First-principles data

crystal, symmetry, case, method, remark, average volume per atom [Å^3/atom], lab value
Cd4HgS2Te3, No. 8, -2% biaxial strain parallel to (100), MACE-MPA-0 (machine-learned potential), -, 31.6, -
Cr2MoNbP4, No. 6, pressurized to 6 GPa, GGA-PBE, -, 13.7, -
RuCo4Si10, C2/m, -, WC, -, 13.0, -
AlAsGa3P3, No. 38, uniaxial strain ε = -2.4% along [100], GGA-PBE, -, 21.2, -
Co2FeO6W, No. 1, -, PBE+U, -, 11.0, -
O4TaTi, No. 65, pressurized to 15 GPa, PET-OMat-S (machine-learned potential), -, 10.8, -
Cs3BrI2, P4/mmm, +0.5% biaxial strain in the (001) plane, MACE-MPA-0 (machine-learned potential), -, 48.3, -
In2Mg5, No. 12, +1% biaxial strain parallel to (100), PET-MAD-S 1.6 (machine-learned potential), doubtful, 23.2, -
Br2CuLi, No. 115, +1.5% biaxial strain parallel to (001), PBE+D3, doubtful: it relaxed to a cell whose proportions differ from the given one's by over 8%, 21.9, -
AlGeIn, No. 194, pressurized to 2 GPa, GGA-PBE, -, 22.4, -
zinc-blende ZnS, F-43m, -, GGA-PBE, -, 20.2, volume 20.51 Å³/atom (diffraction)
NTiZr, No. 65, -, GGA-PBE, -, 14.3, -
MoSi4Ti, No. 38, -, GGA-PBE, -, 14.3, -
GaO4P, No. 82, -, GGA-PBE, -, 15.5, "GaO4P (P3121): volume 12.74 Å³/atom (293 K, diffraction)"
YSc3AlN5, Imm2, +2.4% biaxial strain in the (010) plane, GGA-PBEsol, -, 11.7, -
CFK3O3, No. 167, +2% biaxial strain parallel to (10-10), GGA-PBE, -, 17.4, unstrained CFK3O3 (R-3c): volume 16.27 Å³/atom (diffraction)
In3Cu5O4, Cm, -, r2SCAN meta-GGA, -, 15.8, -
CdTe2Zn, No. 156, -, GGA-PBE, -, 32.6, -
Co3IrSi4, No. 6, -, MACE-MPA-0 (machine-learned potential), -, 12.4, -
SnWO5, Pm, -, GGA-PBEsol, -, 13.6, -
CuHfO4Sr, No. 107, pressurized to 10 GPa, GGA-PBEsol, -, 11.5, -
In3P2As, Imm2, -, PET-OMat-S (machine-learned potential), -, 27.5, -
CaO2Zn, No. 156, -1.5% biaxial strain parallel to (11-20), rigid-ion Morse (force field), -, 14.9, -
GaInS2, No. 187, -, PBE+D3(BJ), -, 23.7, -
O2Ti, No. 62, -4.5% biaxial strain parallel to (001), GGA-PBEsol, -, 15.9, unstrained O2Ti (P42/mnm): volume 10.41 Å³/atom (diffraction)
cubic O3SrTi, No. 221, uniaxial strain ε = +1.6% along [111], PBE+U, -, 12.5, unstrained O3SrTi (Pm-3m): volume 11.85 Å³/atom (diffraction)
simple cubic Sn, -, starting from the Pm-3m structure, SevenNet-l3i5 (machine-learned potential), -, 29.5, "Sn (I41/amd): volume 27.06 Å³/atom (298 K, diffraction)"
AuCr4InTe8, No. 216, -, MACE-MPA-0 (machine-learned potential), -, 28.3, -
GeSi5, No. 119, pressurized to 1 GPa, TPSS, -, 20.5, -
AgBrClLi, No. 123, -1.2% biaxial strain parallel to (100), PBE+D3, -, 21.0, -
BiSbTe3, No. 160, -, PET-OMAD-S+D3(BJ) (machine-learned potential), -, 30.6, -
zinc-blende CdS, F-43m, -, r2SCAN meta-GGA, -, 25.4, volume 24.81 Å³/atom (diffraction)